First-principles data

ordered Sc₀.₇₅Al₀.₂₅N (space group P6̄m2)
functional: GGA-PBEsol
volume: 12.4 Å³ per atom

TaRuIrCo (space group Pmmm), -1.6% uniaxial strain along [100]
functional: r²SCAN
volume: 13.8 Å³ per atom

HfTa₄N₅ (space group I4/mmm), at 3 GPa
functional: GGA-PBE
volume: 10.9 Å³ per atom

CsCl-type YZn, -2% biaxial strain in the (111) plane
functional: PET-MAD-S 1.6 (machine-learned potential)
volume: 22.1 Å³ per atom
experiment: unstrained YZn (Pm-3m): volume 22.56 Å³/atom (diffraction)

SrZnO2 (space group P3m1), at 0.5 GPa
functional: CHGNet 0.3.0 (machine-learned potential)
volume: 17.1 Å³ per atom
experiment: SrZnO2 (Pnma) at ambient pressure: volume 13.90 Å³/atom (diffraction)

WGe₂ (space group I4/mmm), at 3 GPa
functional: PET-MAD-S 1.6 (machine-learned potential)
volume: 14.8 Å³ per atom

Li₆CSe (space group P6̄m2)
functional: AM05
volume: 13.5 Å³ per atom

ZrTi2Si2Ge (space group Cmmm), at 5 GPa
functional: PET-OMat-S (machine-learned potential)
volume: 15.7 Å³ per atom

ordered GeS₀.₅Se₁.₅ (space group C2), -0.8% uniaxial strain along [001]
functional: r²SCAN
volume: 27.1 Å³ per atom

B2 RuAl, at 12 GPa
functional: LAK
volume: 12.9 Å³ per atom
experiment: RuAl (Pm-3m) at ambient pressure: volume 13.39 Å³/atom (diffraction)

ordered Hg₀.₅Zn₀.₅Se₀.₂₅Te₀.₇₅ (space group Pm), -1% biaxial strain in the (001) plane
functional: GGA-PBE
volume: 30.9 Å³ per atom

zinc-blende Si₀.₅Ge₀.₅ (space group F4̄3m)
functional: GFN1-xTB (tight binding)
volume: 23.1 Å³ per atom